compound; space group; system; method; remark; result; lab value
MnF2Cl2; P2/c; at 4.5 GPa; rVV10; -; atomic volume 15.8 Å3/atom; -
TaMoRhPt; Pmmm; -; HSE06; -; E_form -0.58 eV per atom; -
In4NSb3; P3m1; -; vdW-DF; -; E_form 0.12 eV per atom; -
CdP2; Pna2_1; -; r2SCAN+D3(BJ); -; "lowest ω_opt(Γ) (< 0 if imaginary) 56.88 cm-1; ⟨ε∞⟩ 8.761; n∞ (orientational average) 2.960"; "CdP2 (P43212): refractive index = 3.281 (single crystal, at 632.8 nm, along c, 293 K); CdP2 (tetragonal): electronic permittivity = 7.7 (single crystal, along c, 300 K, infrared reflectivity oscillator fit)"
NbPtCu4; F-43m; -; HSE06; -; "density of states N(E) averaged over approximately EF ± 0.2 eV 0.423 states/eV per atom; Voigt–Reuss–Hill shear modulus 90.18 GPa; Hill-averaged Young's modulus 234.0 GPa; C11 314.8 GPa; C12 131.1 GPa; C44 89.10 GPa"; -
In2GaBSb2P2; Pmm2; -; PET-OMAD-S (machine-learned potential); -; "Voigt–Reuss–Hill shear modulus 25.81 GPa; Hill-averaged Young's modulus 68.27 GPa; highest phonon frequency at q = 0 for the cell used in the calculation 544.0 cm-1; ΔH_mix relative to In2GaBSb4 (Pmm2) and In2GaBP4 (Pmm2) 61.34 meV atom⁻¹; Voigt-Reuss-Hill Poisson ratio ν_VRH 0.323; estimated Vickers hardness (empirical correlation) 3.897 GPa"; -
Zn3HgS4; Cmmm; -; PBEsol; -; "calculated density 6.372 g cm⁻³; average nearest-neighbor distance ⟨dNN⟩ 2.485 Å; length of lattice vector a 7.426 Å; unit-cell edge length b 10.18 Å; unit cell dimension c 3.621 Å; ⟨d⟩ from the Zn site to its 6 NNs 2.549 Å"; -
CdSnF6; Fm-3m; -; LDA; -; E_form -2.58 eV per atom; -
Ga2Al5As5Sb2; R3m; -; PET-OMat-S (machine-learned potential); -; atomic volume 25.3 Å3/atom; -
SrTiPt; P4/nmm; on the lattice of SrHfPt; r²SCAN; -; "average nearest-neighbor distance ⟨dNN⟩ 2.898 Å; ⟨d⟩ from the Ti site to its 4 NNs 2.614 Å"; -
Sn4SiGe3; Cm; +1% uniaxial strain along [001]; GFN1-xTB (tight binding); without LO-TO splitting; highest phonon wavenumber at q = 0 (without LO–TO splitting) 381 cm-1; -
Li2CuPS4; I-4; -; TASK; doubtful; harmonic average of the effective mass of holes over crystal directions 1.968 mₑ; -